Calculated properties

formula, space group, case, method, remark, result, measured
InGa2Al3P6, Cm, "Si substituting for Ga (site 2 of 2), 1 in 6", DFT (PBEsol), -, a-axis length 14.40 Å; lattice parameter b 3.948 Å; c-axis lattice parameter 9.213 Å; average nearest-neighbor distance at the 4-coordinate dopant site 2.295 Å; per-atom volume change ΔV/V0 -0.399 %, -
La2YScO6, "Cm, #8", -, hybrid DFT (HSE06), -, calculated energy gap 5.07 eV, -
In2Ga6Se5S3, "P3m1, #156", -, MACE-MPA-0+D3(BJ) (machine-learned potential), -, bulk modulus 31 GPa, -
Pd, Fm-3m, -, revPBE, -, mean atomic volume 15.7 Å³/atom, volume = 14.75 Å³/atom (diffraction)
SnGe2SeTe2, "P3m1, #156", -, DFT (PBEsol), -, calculated minimum direct energy gap 0.282 eV, -
In2NCl, "Pmn21, #31", -, DFT (LDA), without LO-TO splitting, highest Γ-point phonon frequency 663 cm⁻¹, -
GeSi3, "P3m1, #156", "neutral vacant Si site (VSi) (site 4 of 9), 48-atom supercell, Si-rich conditions", SevenNet-l3i5 (machine-learned potential), -, ΔEf 1.70 eV, -
CdMg3O4, P-4m2, "Ga substituting for Mg (site 2 of 2), 1 in 12", DFT (LDA), -, calculated widest gap in the density of states around EF 1.344 eV; calculated occupied-unoccupied gap 0.000 eV, -